Formula  Symmetry  System  expt.  Method  Remark  Result
zincblende SiGe  -  Si monovacancy complexed with a substitutional P impurity at the Si site (VSi–PSi), atomically ordered alloy  -  HSE  P_Si–v_Si can rearrange into a lower defect; P_Si(+1) can rearrange into a lower defect  pair binding energy (energy released on pairing) for neutral defects 1.17 eV
C4H10N4Na2O7  P-1  -  volume 9.89 Å³/atom (298 K, diffraction)  r²SCAN+rVV10  -  cell volume per atom 9 Å3/atom
CdAl4Sb4S  R3m  substitutional Fe impurity at the Al site (FeAl), position 3a, x/a = 0, y/b = 0, z/c = 0.39  -  r²SCAN+rVV10 with HSE06 band edges  -  transition level ε(0/1-) measured from the VBM 0.58 eV; transition level ε(0/1-) measured down from the CBM 0.76 eV
BaCuScS3  Cmcm  substitutional Eu impurity at the Cu site (EuCu), growth conditions giving the lowest defect formation energy  -  r²SCAN with HSE06 band edges  further charges may be stable  formation energy E_f of the defect with charge +1 for a Fermi level at the top of the valence band 2.19 eV
La2Sb  I4/mmm  neutral La vacancy, site 4c at 0 0.5 0, La-rich  -  r²SCAN+rVV10  -  defect formation energy 0.7 eV
LaIr3Si7  R-3c  (11-23) slab, Si-terminated, with 2 Si beneath, from the bulk band edges  -  r²SCAN  -  valence band maximum below the vacuum level 4.4 eV
La4SiO8  Pnma  O monovacancy (VO), Wyckoff 8d, x = 0.0, y = 0.51, z = 0.26  -  r²SCAN with HSE06 band edges  -  transition level ε(2+/1+) measured from the VBM 3.81 eV; transition level ε(2+/1+) measured down from the CBM 1.90 eV; transition level ε(1+/0) measured from the VBM 4.68 eV; transition level ε(1+/0) measured down from the CBM 1.02 eV; transition level ε(0/1-) measured from the VBM 4.86 eV; transition level ε(0/1-) measured down from the CBM 0.84 eV
magnesium orthogermanate (Mg2GeO4)  Imma  substitutional N impurity at the O site (NO), lattice site 8i, frac. coords [0.22, 0.25, 0.0]  -  r²SCAN with HSE06 band edges  further charges may be stable  number of unpaired electrons in the 0 charge state 1; number of unpaired electrons in the -1 charge state 0.00